First-principles data

| formula | symmetry | system | method | volume per atom [A^3/atom] | experiment |
|---|---|---|---|---|---|
| manganese monoselenide | No. 26 | ε_[100] = -3%, uniaxial | PET-OMat-S+D3(BJ) (machine-learned potential) | 24.7 | unstrained MnSe (P63mc): volume = 24.70 Å³/atom (diffraction) |